cubic Mg1 Se4 Zn3 [Pm-3m, No. 221]
functional: GGA-PBE
remark: doubtful: the cell and its end members may not have kept one structure
MgSe–ZnSe mixing energy (Fm-3m endmembers as reference): 8.868 meV per atom

orthorhombic Pt1 Ru2 [Immm, No. 71], neutral antisite Pt on the Ru sublattice (PtRu), 27-atom supercell, Pt-rich conditions
functional: GGA-PBE
E_f: -0.09 eV

Li2VAlO4 [P2/m], neutral H interstitial, 32-atom cell
functional: GGA-PBE
net magnetic moment of the simulation cell (spin only): 9 μB
max. atomic spin moment ms: 2.054 μB

orthorhombic As1 Nb2 P1(010) [Imm2, No. 44], film 3.4 angstroms in thickness
functional: GGA-PBE
mean nearest-neighbour (NN) spacing: 2.452 Å
slab thickness between the outermost nuclei: 4.822 Å
minimum interatomic distance: 2.412 Å

rhombohedral K1 O3 Pd2 [R-3m, No. 166], neutral missing Pd atom (VPd) (6-fold site), supercell of 24 atoms
functional: LDA
remark: doubtful: the moment doesn't fit the electron count, so bands are partly filled on this k-mesh
net magnetic moment of the simulation cell (spin only): 1.28 μB
max. atomic spin moment ms: 0.190 μB

orthorhombic Al2 Co1 Pt1(010) [Pmc2_1, No. 26], film 5.2 angstroms in thickness
functional: LDA
density of states within about 0.2 eV of the Fermi energy: 0.655 states/eV per atom

C15 TaV2 [Fd-3m], W substituting for Ta, 1 in 8
functional: r²SCAN
density of states within about 0.4 eV of the Fermi energy: 1.286 states/eV per atom

orthorhombic Al1 B1 N2(010) [Pmc2_1, No. 26], film 10.1 angstroms in thickness
functional: GGA-PBE
ionisation energy: 5.23 eV

rutile IrO2(001), film 7.9 angstroms in thickness
functional: GGA-PBEsol
surface energy: 2.84 J m⁻²

rhombohedral Ni2 Sb2 Sr1 Ti1 [R3m, No. 160], neutral missing Sr atom (VSr), supercell of 24 atoms
functional: vdW-DF-cx
remark: doubtful: the average over energy may be far from the value at the Fermi level itself, and can even change the other way
density of states within about 0.4 eV of the Fermi energy: 0.308 states/eV per atom

rhombohedral Pb2 S1 Se1 [R-3m, No. 166]
functional: GGA-PBEsol
lattice parameter a: 4.251 Å
lattice constant c: 20.87 Å

W2MoN3 [P3m1]
functional: GGA-PBE
lattice parameter a: 2.930 Å
lattice constant c: 19.13 Å

orthorhombic Be3 Cd1 Hg1 Se5 [Imm2, No. 44], neutral antisite Se on the Hg sublattice (SeHg), pure-element reservoirs, 50-atom supercell
functional: GGA-PBE
E_f: 1.28 eV

trigonal Cu2 In1 O4 Sc1(11-20) [P-3m1, No. 164], film 4.8 angstroms in thickness
functional: LDA
ionisation energy: 4.62 eV

diaboleite (H4Pb2CuO4Cl2)
functional: PBE+U
max. atomic spin moment ms: 0.713 μB

orthorhombic Li1 O3 Ta1(010) [Cmcm, No. 63], film 7.5 angstroms in thickness
functional: PET-OMat-S+D3(BJ) (machine-learned potential)
surface energy: 2.93 J m⁻²

theta-Al2O3(110), film 8.5 angstroms in thickness
functional: LDA
remark: doubtful: it includes the strain energy of another functional's geometry
surface energy: 2.24 J m⁻²
observed: Al2O3 (phase not stated): mean surface energy 0.905 J/m² (face)

cubic F8 Li7 Na1 [Fm-3m, No. 225]
functional: GGA-PBE
CBM effective mass: 0.80 m_0

B2 LuAg
functional: GGA-PBE
density of states within about 0.4 eV of the Fermi energy: 0.602 states/eV per atom

tetragonal Cd1 Mg2 O3(110) [I4/mmm, No. 139], film 6.7 angstroms in thickness
functional: GGA-PBE
computed Eg: 1.45 eV

monoclinic Al1 Ga3 Li4 O8 [C2, No. 5]
functional: MACE-MPA-0 (machine-learned potential)
G_Hill: 45.63 GPa
VRH-averaged elastic modulus E: 116.5 GPa
maximum zone-centre phonon frequency ω_max of the modelled cell: 752.6 cm-1
LiAlO2–LiGaO2 mixing energy (P41212 endmembers as reference): 1.502 meV per atom
isotropic Poisson ratio (VRH): 0.276
polycrystalline P-wave velocity: 6.470 km s⁻¹

rhombohedral As1 Bi1 Ga1 In1 [R3m, No. 160]
functional: GGA-PBEsol
lattice parameter a: 4.390 Å
lattice constant c: 21.46 Å

KAlF4 [P4/mbm]
functional: PBE0@PBE
computed largest gap near EF: 10.19 eV
computed gap between the highest occupied and lowest unoccupied levels: 10.19 eV

cubic Al4 Mg1 O8 Zn1 [F-43m, No. 216]
functional: rigid-ion Morse (force field)
volume: 9.4 A^3/atom

ilmenite MgSnO3(11-20), film 10.6 angstroms in thickness
functional: HSE
ionisation energy: 7.91 eV

tetragonal C1 N1 Ti1 Zr1 [P4mm, No. 99], B replacing C (BC) (next to 5 Ti and 1 Zr), 1/8 substitution
functional: LDA
remark: doubtful: it includes the strain energy of another functional's geometry
substitution energy: 0.75 eV

tetragonal Co1 Fe1 Te2 [P-4m2, No. 115], free-standing 2D crystal, number of layers: 2
functional: rev-vdW-DF2
remark: doubtful
mean nearest-neighbour (NN) spacing: 2.464 Å
thickness between the outermost atoms: 9.134 Å
average spacing between neighboring layers: 5.971 Å

monoclinic C2 Hf1 N2 Ti3 [Pm, No. 6], Nb replacing Ti (NbTi) (site 3 of 3), 1/12 substitution
functional: GGA-PBE
density of states within about 0.4 eV of the Fermi energy: 0.324 states/eV per atom

NaBiZr2O6 [C2/m]
functional: GGA-PBE
density: 4.917 g/cm^3
mean nearest-neighbour (NN) spacing: 2.072 Å
lattice parameter a: 11.31 Å
b-axis lattice constant: 5.794 Å
lattice constant c: 5.722 Å
conventional unit cell angle β: 113.1 deg

sinoite (Si2N2O)
functional: r²SCAN
computed Eg: 5.61 eV

Co2Au2In3Al3 [Pm]
functional: PET-OMat-S (machine-learned potential)
volume: 18.1 A^3/atom

alpha-AlH3(11-20), film 9.0 angstroms in thickness
functional: revPBE+D3(BJ)
computed Eg: 2.00 eV
observed: bulk AlH3 (R-3c): optical gap 3.72 eV (powder, UV-vis diffuse reflectance absorption edge)